Calculated properties

Task: estimate the DFT-LDA result for a freestanding sheet of HfSe2 (uniaxially strained in-plane by +2.4%, normal to a shortest lattice vector).
Answer: conduction band minimum below the vacuum level 5.24 eV

In experiments on SiC (cubic, F-43m), the smallest direct gap is 6.0 eV (300 K).
Task: estimate the r2SCAN meta-GGA result for 6H-SiC in P63mc (P63mc starting geometry).
Answer: calculated lowest direct bandgap 3.555 eV

In the lab, NiAl3 (Pnma) shows a formation enthalpy of -150.6 kJ/mol.
Q: What does PET-OMat-S (machine-learned potential) give for NiAl3 in C2/m?
A: The enthalpy of formation is -0.24 eV atom⁻¹.

Q: What does DFT-LDA give for RuGe in Pm-3m?
A: The volume per atom is 13.3 A^3/atom.

Q: What does PET-OMat-S (machine-learned potential) give for CuSnZn2O4 in C2/m (biaxially strained by +1.5% in the (001) plane)?
A: The strain-induced change in total energy is 2.411 meV/atom and the avg. in-plane stress (+ = tension) is 1.842 GPa.

Q: What does HSE06 hybrid DFT give for KSn2Cl5 in I4/mcm (at p = 2 GPa)?
A: The calculated lowest direct bandgap is 3.884 eV.

Task: estimate the GGA-PBEsol result for HfN in P63/mmc.
Answer: softest optical mode frequency at q = 0 (negative if unstable) 140.2 cm^-1

Task: estimate the GGA-PBE result for HfCoNiSi2 in F222 (I-4m2 site ordering) (remark: doubtful).
Answer: volume per atom 13.6 A^3/atom

Q: What does GGA-PBEsol give for Bi2Sb2SeTe5 in Cm?
A: The volume per atom is 31.9 A^3/atom.

Task: estimate the revTPSS result for NaLi7O4 in Cm.
Answer: calculated electronic band gap 4.32 eV

Task: estimate the r2SCAN meta-GGA result for C14 TiZn2 in P63/mmc (remark: doubtful: it includes the strain energy of another functional's geometry).
Answer: enthalpy of formation -0.21 eV atom⁻¹

Experiment gives Rh (Fm-3m) a C44 of 184 GPa (fcc, 300 K), a Poisson's ratio of 0.26 (fcc, 293 K), a longitudinal speed of sound of 6.19 km/s (fcc, 293 K), a transverse speed of sound of 3.64 km/s and a Debye temperature of 512 K (compiled low-temperature limit).
Task: estimate the GGA-PBEsol result for Rh.
Answer: C44 213.3 GPa, VRH Poisson's ratio 0.253, longitudinal wave velocity of the polycrystalline aggregate 6.475 km/s, polycrystalline shear wave velocity 3.722 km/s and Debye temperature (elastic) 516.9 K

Q: What does GFN1-xTB (tight binding) give for GeSi4C in P3m1 (biaxially strained by -1% in the (0001) plane)?
A: The average DOS within approximately ±0.2 eV of the Fermi level is 0.079 states/eV per atom, the strain-induced change in total energy is 2.147 meV/atom and the avg. in-plane stress (+ = tension) is -1.730 GPa.

Q: What does DFT-LDA give for A15 Cr3Ir (uniaxial [110] strain of +1.6%)?
A: The average DOS within approximately ±0.2 eV of the Fermi level is 1.500 states/eV per atom.

Task: estimate the DFT-LDA result for RuSe2 in P63/mmc.
Answer: average DOS within approximately ±0.2 eV of the Fermi level 0.953 states/eV per atom and total energy with respect to the pyrite-type structure 379.7 meV/atom

Task: estimate the SevenNet-0 (machine-learned potential) result for Li2TaNbO6 in R-3.
Answer: C44 93.69 GPa, VRH Poisson's ratio 0.235, longitudinal wave velocity of the polycrystalline aggregate 6.361 km/s, polycrystalline shear wave velocity 3.744 km/s and Debye temperature (elastic) 555.4 K

Q: What does GGA-PBE give for Er3Ni13B2 in P6/mmm?
A: The enthalpy of formation is -0.45 eV atom⁻¹.

Task: estimate the rSCAN result for In2Ga3N5 in C2 (uniaxial [010] strain of -3%).
Answer: m_e* 0.11 m0

Task: estimate the GGA-PBEsol result for NaTlZn2F6 in Pmm2 (remark: doubtful).
Answer: m_h* (harmonic average over directions) 1.528 m0

Q: What does r2SCAN meta-GGA give for vacancy-ordered double perovskite Rb2SnCl6 (uniaxial [110] strain of -3%)?
A: The m_e* is 0.51 m0.

Task: estimate the r²SCAN+D4 result for rocksalt TmSb.
Answer: average DOS within approximately ±0.2 eV of the Fermi level 2.562 states/eV per atom, ⟨v_F⟩ 1.297 10⁵ m/s, spin polarization ratio near the Fermi energy -86.86 % and largest local spin magnetic moment μ_spin 1.557 μ_B

Task: estimate the GGA-PBEsol result for ThCu2Si2 in P4/nmm.
Answer: C33 192.9 GPa, C44 93.89 GPa, VRH Poisson's ratio 0.287, longitudinal wave velocity of the polycrystalline aggregate 5.238 km/s, polycrystalline shear wave velocity 2.861 km/s and Debye temperature (elastic) 375.4 K

Q: What does rSCAN give for Hf2Se3Te in P-3m1 (remark: doubtful: it includes the strain energy of another functional's geometry)?
A: The enthalpy of formation is -1.39 eV atom⁻¹.

Q: What does BLYP give for SnSiGe2 in I-42d?
A: The volume per atom is 27.6 A^3/atom.